- ordered W0.5Mo0.5S0.25Se1.75 in Cm, -0.75% biaxial strain parallel to (100): PBE+D3(BJ) unit-cell parameter a 26.09 Å, b-axis lattice constant 3.237 Å, cell parameter along the c axis 5.605 Å, crystal density 8.222 g/cm3, mean distance to the closest neighbouring atom 2.493 Å, minimum first-shell distance around W 2.405 Å
- ordered Hg0.25Zn0.75Te in Amm2, uniaxial [010] strain of -2%: DFT (PBEsol) unit-cell parameter a 4.372 Å, b-axis lattice constant 8.568 Å, cell parameter along the c axis 12.51 Å, crystal density 6.430 g/cm3, mean distance to the closest neighbouring atom 2.643 Å, minimum first-shell distance around Hg 2.768 Å
- ordered SnS0.5Se1.5 in P-3m1, 1 GPa: r²SCAN+D3(BJ) unit-cell parameter a 3.770 Å, cell parameter along the c axis 23.98 Å, crystal density 5.698 g/cm3, mean distance to the closest neighbouring atom 2.662 Å, minimum first-shell distance around S 2.601 Å, maximum distance from S to its first-shell neighbors 2.601 Å
- ordered Sn1.5Ge0.5SiN4 in Pm, +3% biaxial strain parallel to (001): DFT (PBEsol) unit-cell parameter a 8.416 Å, b-axis lattice constant 3.269 Å, cell parameter along the c axis 8.175 Å, crystal density 5.061 g/cm3, mean distance to the closest neighbouring atom 1.843 Å, minimum first-shell distance around Sn 1.988 Å
- Ho2NiGa12 in P4/nbm: DFT (PBE) unit-cell parameter a 6.001 Å, cell parameter along the c axis 15.37 Å
- Pb3Ti2SnO9 in Pm, uniaxial [010] strain of +0.8%: DFT (PBE) unit-cell parameter a 6.219 Å, b-axis lattice constant 3.894 Å, cell parameter along the c axis 9.114 Å, crystal density 7.420 g/cm3, mean distance to the closest neighbouring atom 2.026 Å, minimum first-shell distance around Pb 2.454 Å
- rhombohedral BiFeO3 in R3c, 5 GPa: DFT (PBE) unit-cell parameter a 5.565 Å, cell parameter along the c axis 13.63 Å, crystal density 8.523 g/cm3, mean distance to the closest neighbouring atom 2.021 Å, minimum first-shell distance around O 1.944 Å, maximum distance from O to its first-shell neighbors 2.433 Å; vs experiment: BiFeO3 (rhombohedral R3c) at ambient pressure: density 8.33 g/cm³ (powder, X-ray density, XRD Rietveld); BiFeO3 (rhombohedrally distorted perovskite, R3c) at ambient pressure: a = 5.578, c = 13.868 Å (hexagonal setting)
- SrCr2Ga2O7 in C2/c: PBE+U unit-cell parameter a 13.73 Å, b-axis lattice constant 9.959 Å, cell parameter along the c axis 5.471 Å, lattice angle β of the conventional cell 109.9 °
- Mg3GeO4 in Cm, +1.5% biaxial strain parallel to (010): rev-vdW-DF2 unit-cell parameter a 4.348 Å, b-axis lattice constant 4.192 Å, cell parameter along the c axis 9.945 Å, crystal density 3.913 g/cm3, mean distance to the closest neighbouring atom 2.022 Å, minimum first-shell distance around Ge 1.901 Å
- CoNiGeSi in P2_1: DFT (PBE) unit-cell parameter a 4.562 Å, b-axis lattice constant 4.585 Å, cell parameter along the c axis 4.581 Å, crystal density 7.569 g/cm3, mean distance to the closest neighbouring atom 2.352 Å, lattice angle β of the conventional cell 90.94 °
- TaWSi4 in C2/m, +1.2% biaxial strain parallel to (010): DFT (PBE) unit-cell parameter a 8.756 Å, b-axis lattice constant 3.226 Å, cell parameter along the c axis 6.594 Å, crystal density 9.178 g/cm3, mean distance to the closest neighbouring atom 2.658 Å, minimum first-shell distance around Si 2.648 Å
- NbWCN in P3m1, +2.4% biaxial strain parallel to (0001): DFT (PBE) unit-cell parameter a 3.034 Å, cell parameter along the c axis 17.05 Å, crystal density 11.10 g/cm3, mean distance to the closest neighbouring atom 2.216 Å, minimum first-shell distance around N 2.183 Å, maximum distance from N to its first-shell neighbors 2.351 Å
- SrAl2ZrO6 in P4/mmm: DFT (PBEsol) unit-cell parameter a 3.679 Å, cell parameter along the c axis 7.378 Å, crystal density 5.467 g/cm3, mean distance to the closest neighbouring atom 1.978 Å, minimum first-shell distance around Al 1.821 Å, maximum distance from Al to its first-shell neighbors 1.868 Å
- AuAg2In in P3m1, -2.4% biaxial strain parallel to (11-20): DFT (PBE) unit-cell parameter a 3.065 Å, cell parameter along the c axis 9.203 Å, crystal density 11.34 g/cm3, mean distance to the closest neighbouring atom 2.885 Å, minimum first-shell distance around In 2.922 Å, maximum distance from In to its first-shell neighbors 3.219 Å
- TaW5N6 in Pm: DFT (r2SCAN) unit-cell parameter a 5.770 Å, b-axis lattice constant 2.871 Å, cell parameter along the c axis 7.619 Å, crystal density 15.84 g/cm3, mean distance to the closest neighbouring atom 2.181 Å, lattice angle β of the conventional cell 100.4 °
- Cs3Bi2 in C2/c, uniaxial [100] strain of -0.5%: DFT (PBEsol) unit-cell parameter a 9.862 Å, b-axis lattice constant 10.37 Å, cell parameter along the c axis 10.01 Å, crystal density 5.477 g/cm3, mean distance to the closest neighbouring atom 3.498 Å, minimum first-shell distance around Bi 2.939 Å; vs experiment: Cs3Bi2 (C2/c): a = 10.078, b = 10.321, c = 10.145 Å (on the paper's own axes)
- GeBi4Te7 in P-3m1, +0.5% biaxial strain parallel to (0001): rev-vdW-DF2 unit-cell parameter a 4.410 Å, cell parameter along the c axis 23.81 Å, crystal density 7.462 g/cm3, mean distance to the closest neighbouring atom 3.086 Å, minimum first-shell distance around Ge 3.028 Å, maximum distance from Ge to its first-shell neighbors 3.028 Å; vs experiment: unstrained GeBi4Te7 (hexagonal, P-3m1): a = 4.352, c = 23.925 Å; unstrained GeBi4Te7 (trigonal, P-3m1): density 7.638 g/cm³ (from X-ray cell)
- Nb2Se5 in I4/mmm, 4 GPa: DFT (PBEsol) unit-cell parameter a 6.824 Å, cell parameter along the c axis 10.31 Å, crystal density 4.015 g/cm3, mean distance to the closest neighbouring atom 2.375 Å, minimum first-shell distance around Se 2.305 Å, maximum distance from Se to its first-shell neighbors 2.428 Å
- NiI2 in R-3m, 3 GPa: rev-vdW-DF2 unit-cell parameter a 3.822 Å, cell parameter along the c axis 18.29 Å, crystal density 6.730 g/cm3, mean distance to the closest neighbouring atom 2.672 Å; vs experiment: NiI2 (CdCl2 type, R-3m) at ambient pressure: a = 3.892 Å; NiI2 (hexagonal, R-3m) at ambient pressure: density 5.83 g/cm³
- AlBNSb in Cm, uniaxial [010] strain of -0.75%: DFT (r2SCAN) unit-cell parameter a 16.80 Å, b-axis lattice constant 3.097 Å, cell parameter along the c axis 4.862 Å, crystal density 4.580 g/cm3, mean distance to the closest neighbouring atom 1.864 Å, minimum first-shell distance around Sb 2.230 Å
- CsTe2O6 in Fd-3m: DFT (PBE) unit-cell parameter a 10.57 Å, crystal density 5.437 g/cm3, mean distance to the closest neighbouring atom 2.142 Å; vs experiment: a = 10.321 Å (233 K, diffraction)
- ordered PbHf0.5Ti0.5O3 in P4mm, +1.6% biaxial strain parallel to (110): DFT (PBEsol) unit-cell parameter a 5.646 Å, cell parameter along the c axis 4.254 Å, crystal density 9.024 g/cm3, mean distance to the closest neighbouring atom 2.044 Å, minimum first-shell distance around Pb 2.522 Å, maximum distance from Pb to its first-shell neighbors 2.879 Å
- NiCu3Al4 in Pmmm: DFT (PBEsol) unit-cell parameter a 2.893 Å, b-axis lattice constant 4.175 Å, cell parameter along the c axis 8.321 Å, crystal density 5.904 g/cm3, mean distance to the closest neighbouring atom 2.510 Å, minimum first-shell distance around Al 2.477 Å
- rock salt AlN: DFT (r2SCAN) unit-cell parameter a 4.034 Å, crystal density 4.148 g/cm3, mean distance to the closest neighbouring atom 2.017 Å; vs experiment: a = 4.04 Å (rocksalt); AlN (P63mc): density 3.3 g/cm³ (ceramic, 99% purity)